First-principles data

- InBiPI, 2D sheet: PBE (remark: doubtful: the gap is so narrow that the bands may be crossed or inverted) theoretical Eg (direct) 0.069 eV
- AgBiO2 in R-3m: B3LYP+SOC theoretical Eg (direct) 3.300 eV
- tetragonal germanium oxide, +0.75% [001] uniaxial strain: PBE theoretical Eg (direct) 1.547 eV; vs experimental value: unstrained GeO2 (rutile, P42/mnm): band gap = 4.6 eV
- NaMgAs in P4/nmm, +0.75% [001] uniaxial strain: HSE06@PBE theoretical Eg (direct) 1.611 eV
- Sr3SbCl3 in Pm-3m: HSE03 theoretical Eg (direct) 2.152 eV
- LaYCr2O6 in R3, +1% [0001] uniaxial strain: PBE theoretical Eg (direct) 1.510 eV
- cubic BaSnO3 in Pm-3m, -0.5% uniaxial strain along [001]: PBE0@PBE theoretical Eg (direct) 3.188 eV; vs experimental value: unstrained BaSnO3 (cubic perovskite, Pm-3m): smallest direct gap = 3.57 eV (single crystal, 300 K, STEM-EELS)
- GaBNAs in P-6m2, constrained to the GaBNP lattice: PBE+D3(BJ) theoretical Eg (direct) 0.679 eV
- YYbAl2O6 in P-3m1, under +1.2% shear between [1-100] and [0001]: PBE0 (remark: 4f levels left out) theoretical Eg (direct) 6.500 eV
- Y2GeSiO7 in Cm, +0.75% [001] uniaxial strain: HSE06@PBE theoretical Eg (direct) 6.170 eV
- paraelectric lithium metaniobate in R-3c: r²SCAN theoretical Eg (direct) 3.108 eV; vs experimental value: LiNbO3 (R3c): smallest direct gap = 3.9 eV (single crystal, 298 K, direct transition)
- SnGeBi2Te5 in R3m: LDA (remark: doubtful: the gap is so narrow that the bands may be crossed or inverted) theoretical Eg (direct) 0.093 eV
- InGaN2 in P3m1: GW (G0W0@PBEsol) theoretical Eg (direct) 0.739 eV; vs experimental value: In0.5Ga0.5N (alloy, wurtzite, P63mc): band gap = 1.75 eV (film, 295 K, optical absorption)
- CaMg2Bi2 in P-3m1: GW (G0W0@PBE) theoretical Eg (direct) 1.091 eV
- zinc metasilicate (ZnSiO3) in Cm: HSE06 theoretical Eg (direct) 2.797 eV
- Sr2HfPbO6 in Fm-3m: r²SCAN+rVV10 theoretical Eg (direct) 3.340 eV
- KBiHf2O6 in Pmm2, under 2.5 GPa: HSE06@PBE theoretical Eg (direct) 5.080 eV
- In2GaP3 in I-4m2: GW (G0W0@PBE) theoretical Eg (direct) 1.500 eV
- YGaAl2N4 in P3m1, uniaxial ε_[0001] = -3%, ε⊥ = 0: GW (G0W0@PBE) theoretical Eg (direct) 3.710 eV
- BaSrZr2O6 in Cmcm, -1.6% biaxial strain in the (001) plane: r²SCAN theoretical Eg (direct) 3.934 eV
- β-trisilicon tetranitride in P63/m, uniaxial ε_[0001] = +1.5%, ε⊥ = 0: GFN1-xTB (tight binding) theoretical Eg (direct) 5.266 eV; vs experimental value: unstrained Si3N4 (cubic spinel, Fd-3m): band gap = 4.8 eV (powder, soft X-ray absorption and emission spectroscopy)
- Sn3PtS8 in R-3m: HSE06 theoretical Eg (direct) 1.941 eV
- Ag2PbGeTe4 in Ama2, biaxially strained by -1.6% in the (001) plane: r²SCAN theoretical Eg (direct) 0.783 eV
- ordered Sn0.75Si0.25O2 in R-3, biaxially strained by -1.5% in the (10-10) plane: HSE06@PBE theoretical Eg (direct) 2.831 eV